{"formula": "La2Zr2O7", "sg": "Fd-3m", "case": "Mn substituting for Zr, 1 in 8", "xc": "r2SCAN", "calculated maximum gap around the Fermi energy [eV]": 2.735, "calculated electronic gap between occupied and empty levels [eV]": 2.735}
{"formula": "CoC4N2H4Cl2", "case": "substitutional Si impurity at the C site (Si_C) in a sheet, 1 out of 8", "xc": "HISS", "remark": "doubtful: the run may have ended in a false, metastable or unconverged electronic or spin state", "calculated maximum gap around the Fermi energy [eV]": 2.712, "calculated electronic gap between occupied and empty levels [eV]": 2.712, "net spin magnetization integrated over the cell [μB]": 4, "largest single-site spin moment (m_max) [μB]": 2.696}
{"formula": "Y2VAsO8", "sg": "I-4m2, no. 119", "case": "neutral O vacancy (Vac_O) (next to 1 V), 36 atoms/cell", "xc": "BEEF-vdW", "calculated maximum gap around the Fermi energy [eV]": 2.848, "calculated electronic gap between occupied and empty levels [eV]": 0.550}
{"formula": "NaInSe2", "sg": "R-3m, no. 166", "case": "substitutional Pb impurity at the In site (Pb_In), 1 out of 7", "xc": "LAK", "calculated maximum gap around the Fermi energy [eV]": 1.272, "calculated electronic gap between occupied and empty levels [eV]": 0.114}
{"formula": "ordered Rb0.5K0.5LiSe", "sg": "P4mm, no. 99", "case": "substitutional Bi impurity at the Se site (Bi_Se) (site 2 of 2), 1 out of 8", "xc": "r2SCAN", "calculated maximum gap around the Fermi energy [eV]": 1.689, "calculated electronic gap between occupied and empty levels [eV]": 0.000}
{"formula": "vysotskite (palladium sulfide)", "sg": "P42/m, no. 84", "case": "substitutional Cr impurity at the Pd site (Cr_Pd) (site 2 of 3), 1 out of 16", "measured": "PdS (P42/m): band gap 1.6 eV (approximate, n-type)", "xc": "HSE06", "calculated maximum gap around the Fermi energy [eV]": 0.965, "calculated electronic gap between occupied and empty levels [eV]": 0.965, "net spin magnetization integrated over the cell [μB]": 4, "largest single-site spin moment (m_max) [μB]": 3.559}
{"formula": "zinc aluminum selenide (ZnAl2Se4)", "sg": "P-42m, no. 111", "measured": "ZnAl2Se4 (I-4): band gap 3.52 eV (13 K, optical energy gap)", "xc": "SG4", "calculated maximum gap around the Fermi energy [eV]": 1.951, "calculated electronic gap between occupied and empty levels [eV]": 1.951}
{"formula": "alpha-Sr2CuB2O6", "case": "neutral O vacancy (V_O) (site 1 of 3), 44 atoms/cell", "xc": "PBEsol", "calculated maximum gap around the Fermi energy [eV]": 1.541, "calculated electronic gap between occupied and empty levels [eV]": 0.257}
{"formula": "Cu2CdGeS2Se2", "sg": "C2, no. 5", "xc": "HSE06", "calculated maximum gap around the Fermi energy [eV]": 1.281, "calculated electronic gap between occupied and empty levels [eV]": 1.281}
{"formula": "Cd4Sn5GeO16", "sg": "P-1", "case": "neutral Ge interstitial, 26-atom cell", "xc": "PBEsol", "calculated maximum gap around the Fermi energy [eV]": 0.451, "calculated electronic gap between occupied and empty levels [eV]": 0.451}
{"formula": "Ag2TlAlS4", "sg": "I-4, no. 82", "xc": "HSE06", "remark": "doubtful", "calculated maximum gap around the Fermi energy [eV]": 1.573}
{"formula": "Cu2SnCl6", "sg": "R3, no. 146", "xc": "DD-r2SCANH", "remark": "doubtful", "calculated maximum gap around the Fermi energy [eV]": 2.837}
{"formula": "Bi2OS2", "sg": "Cmme, no. 67", "measured": "Bi2OS2 (tetragonal layered, CeOBiS2 type, P4/nmm): band gap 0.99 eV (powder, diffuse reflectance)", "xc": "HSE06+D3(BJ)", "calculated maximum gap around the Fermi energy [eV]": 1.267, "calculated electronic gap between occupied and empty levels [eV]": 1.267}
{"formula": "ordered In0.125Ga0.875P0.25As0.75", "sg": "Cm, no. 8", "case": "substitutional Sb impurity at the As site (Sb_As) (site 3 of 6), 1 out of 12", "xc": "HSE06", "calculated maximum gap around the Fermi energy [eV]": 1.054, "calculated electronic gap between occupied and empty levels [eV]": 1.054}
{"formula": "Ca2Bi2O7", "sg": "Imma", "case": "Ge substituting for Bi (site 2 of 2), 1 in 8", "xc": "CAM-B3LYP", "remark": "doubtful", "calculated maximum gap around the Fermi energy [eV]": 3.251}
{"formula": "zirconium disulfide (ZrS2)", "sg": "C2/m, no. 12", "measured": "ZrS2 (P-3m1): band gap 1.78 eV (single crystal, optical absorption)", "xc": "PBEsol", "remark": "doubtful: it relaxed to a cell whose proportions differ from the given one's by over 8%", "calculated maximum gap around the Fermi energy [eV]": 0.818, "calculated electronic gap between occupied and empty levels [eV]": 0.818}